First-principles data

| Compound | Symmetry | Case | Method | Theoretical energy gap [eV] | observed |
|---|---|---|---|---|---|
| monoclinic MgZnP2Se6 | P2_1 | - | HSE06 | 2.59 | - |
| rhombohedral Mg8ThSi7F48 | R-3 | - | r2SCAN | 7.92 | - |
| CsNa2TlSiO4 | Ima2 | - | r2SCAN+rVV10 | 3.81 | - |
| monoclinic ZrNbO4 (zirconium niobium oxide) | C2/m | - | HSE06 | 1.11 | - |
| rhombohedral Bi2GeS4 | R-3m | - | HSE06 | 1.22 | - |
| Lu2Os2O7 pyrochlore | - | - | r2SCAN | 0.12 | - |
| cubic MoC (molybdenum monocarbide) | P2_13 | - | r2SCAN | 0.00 | MoC (phase not stated): band gap 0 eV (a metal, no gap) |
| monoclinic Zn16Sn16BiAs8P23 | P2 | - | r2SCANh | 1.35 | - |
| monoclinic RuC2O2I2 | C2/c | - | HSE06 | 3.18 | - |
| orthorhombic Y7AlW8O32 (yttrium aluminum tungsten oxide) | Fmm2 | - | r2SCAN+U | 1.91 | - |
| rhombohedral SrLaPTe | R3m | - | HSE06+D3 | 1.28 | - |
| YHf2N3 | P63mc | - | PBEsol | 0.00 | - |
| rhombohedral RbIO3 (rubidium iodate) | R3m | - | an optimally tuned hybrid with spin-orbit coupling | 4.76 | band gap 4.0 eV (powder) |
| monoclinic MoO3 (molybdenum trioxide) | Cc | - | G0W0 with spin-orbit coupling | 4.21 | MoO3 (α, orthorhombic): band gap 3.0 eV (bulk, approximate value) |
| MgCd3O4 | R-3m | - | r2SCAN | 0.88 | - |
| rhombohedral TlBa2ReO6 (thallium barium rhenium oxide) | R-3 | - | HSE06 | 2.29 | - |
| zeta-vanadium pentoxide | - | - | r2SCAN+U | 1.85 | V2O5 (Pmmn): band gap 2.23 eV |
| monoclinic Pb5La2S8 (lead lanthanum sulfide) | C2/m | - | HSE06 with spin-orbit coupling | 0.74 | - |
| triclinic BiRhTi4Sn14O40 | P-1 | - | r2SCANh | 1.60 | - |
| triclinic BaSbF7 | P-1 | - | HSE06 | 5.67 | - |
| tetragonal intermetallic La47NbAl16 | I4/mmm | nonmagnetic calculation | r2SCAN | 0.00 | - |
| orthorhombic TiTa2O7 (titanium tantalum oxide) | Ima2 | - | HSE06 | 4.11 | - |
| monoclinic Ag2HgGeTeS3 | Cm | - | HSE06 | 0.80 | - |
| orthorhombic Ti8Al2SbN4 | Pmm2 | - | r2SCAN | 0.00 | - |
| triclinic GdAgHg4Cd6Te6Se6 | P1 | - | HSE06 | 0.75 | - |
| monoclinic LiGeSi2As3 | C2/m | - | HSE06 | 1.62 | - |
| triclinic PdInTe4 (palladium indium telluride) | P-1 | - | r2SCAN+rVV10 | 0.00 | - |
| hexagonal Zn8In3Ga5O20 (zinc indium gallium oxide) | P6_3/mmc | - | r2SCAN | 1.81 | - |
| Sr23SiO24 | Cm | - | DD-RSH-CAM with spin-orbit coupling | 3.27 | - |
| La2O(CO3)2 | P42/m | - | HSE06 | 5.53 | - |
| orthorhombic RhVO4 (rhodium vanadate) | Cmcm | - | DD-r2SCANH with spin-orbit coupling | 2.21 | - |
| monoclinic BaSr8CaSi4Se8 | P2_1/m | - | HSE06 | 1.61 | - |